DFT results

W$_4$Ta$_5$Na$_4$H$_{12}$ in I4/mmm
functional: r2SCAN meta-GGA
volume: 11.0 Å³ per atom

ZrCuCsSe$_3$ in Cmcm
functional: DFT (PBE)
volume: 27.5 Å³ per atom
lab value: volume 26.32 Å³/atom (153 K, diffraction)

Co$_2$MnB$_3$ in P2$_1$2$_1$2$_1$
functional: r2SCAN meta-GGA
volume: 7.9 Å³ per atom

Lu$_2$TeO$_6$ in P$\bar{3}$1c
functional: DFT (PBE)
volume: 13.5 Å³ per atom